When triclinic B4 Be4 Na2 O11 in P1 is calculated with optB88-vdW, the volume is 9.7 Å³ per atom.
Measurements on HoVO4 (I41/amd) find a volume of 13.30 Å³/atom (diffraction). When HoVO4 in I41/amd is calculated with vdW-DF2, the volume is 14.1 Å³ per atom.
When Rb2S (Fm-3m) is measured, the volume is 37.31 Å³/atom (diffraction). When antifluorite Rb2S in Fm-3m is calculated with GGA-PBE, the volume is 40.1 Å³ per atom.
We ran HSEsol on trigonal Ca1 I2 in P-3m1 and found that its volume is 41.1 Å³ per atom.
Experimentally, H9 K2 Re1 (P-62m) has a volume of 12.23 Å³/atom (diffraction). We ran revTPSS on hexagonal H9 K2 Re1 in P-62m and found that its volume is 12.1 Å³ per atom.
Experiment gives Fe2CoGa (Fm-3m) a volume of 11.99 Å³/atom (diffraction). When inverse Heusler Fe<sub>2</sub>CoGa is calculated with BLYP, the volume is 12.3 Å³ per atom.
We ran revTPSS on rhombohedral H3 In1 O3 in R-3 and found that its volume is 9.3 Å³ per atom.
Measurements on YbSe (Fm-3m) find a volume of 26.09 Å³/atom (diffraction). When rock-salt YbSe in Fm-3m is calculated with BEEF-vdW, the volume is 26.4 Å³ per atom.
Experiment gives BeH2 (Ibam) a volume of 8.09 Å³/atom (diffraction). We ran AM05 on alpha-BeH2 in Ibam and found that its volume is 7.6 Å³ per atom.
Experimentally, F2 Hg1 (Fm-3m) has a volume of 14.17 Å³/atom (diffraction). When cubic F2 Hg1 in Fm-3m is calculated with GGA-PBEsol, the volume is 14.2 Å³ per atom.
In experiments on La2O3 (Ia-3), the volume is 18.62 Å³/atom (diffraction). When cubic La<sub>2</sub>O<sub>3</sub> in Ia-3 is calculated with HSE, the volume is 18.3 Å³ per atom.
As measured, BiVO2(SeO3)2 (P21/c) has a volume of 13.71 Å³/atom (293 K, diffraction). We ran r2SCANh on BiVO2(SeO3)2 in P21/c and found that its volume is 13.8 Å³ per atom.
Experiment gives ICl (P21/c) a volume of 35.72 Å³/atom (diffraction). When ICl in P21/c is calculated with r2SCAN0, the volume is 37.5 Å³ per atom.
In experiments on FeSO4 (Pnma), the volume is 11.81 Å³/atom (293 K, diffraction). We ran vdW-DF3-opt2 on β-FeSO<sub>4</sub> and found that its volume is 11.8 Å³ per atom.
Experiment gives CdGa2S4 (I-4) a volume of 22.37 Å³/atom (diffraction). We ran BLYP on defect chalcopyrite CdGa2S4 in I-4 and found that its volume is 25.2 Å³ per atom.
Experiment gives Ba3Cr2O8 (R-3m) a volume of 15.74 Å³/atom (diffraction). When Ba3Cr2O8 in R-3m is calculated with r²SCAN, the volume is 15.7 Å³ per atom.
When cubic Cu1 F1 in F-43m is calculated with r2SCANh, the volume is 13.7 Å³ per atom.
Experiment gives S3 Sn1 Zr1 (Pnma) a volume of 23.63 Å³/atom (295 K, diffraction). When orthorhombic S3 Sn1 Zr1 in Pnma is calculated with revPBE+D3, the volume is 22.3 Å³ per atom.
In the lab, Ca3ZrSi2O9 (P21/c) shows a volume of 13.05 Å³/atom (diffraction). When baghdadite (Ca<sub>3</sub>ZrSi<sub>2</sub>O<sub>9</sub>) is calculated with LDA, the volume is 12.5 Å³ per atom.
When Heusler Ru<sub>2</sub>HfSn is calculated with GGA-PBEsol, the volume is 16.2 Å³ per atom.
Experiment gives Cd1 S4 Yb2 (Fd-3m) a volume of 24.24 Å³/atom (diffraction). We ran optB88-vdW on cubic Cd1 S4 Yb2 in Fd-3m and found that its volume is 24.9 Å³ per atom.
When CoP3 (Im-3) is measured, the volume is 14.33 Å³/atom (diffraction). We ran PET-OMat (a learned potential that was trained on PBE), at its own relaxed structure and not DFT's on CoP3 in Im-3 and found that its volume is 14.4 Å³ per atom.
In the lab, DyFeO3 (Pnma) shows a volume of 11.31 Å³/atom (293 K, diffraction). When DyFeO<sub>3</sub> orthoferrite is calculated with PBE0, the volume is 11.2 Å³ per atom.
In the lab, AuSn (P63/mmc) shows a volume of 22.35 Å³/atom (diffraction). When δ-AuSn in P6<sub>3</sub>/mmc is calculated with rev-vdW-DF2, the volume is 23.4 Å³ per atom.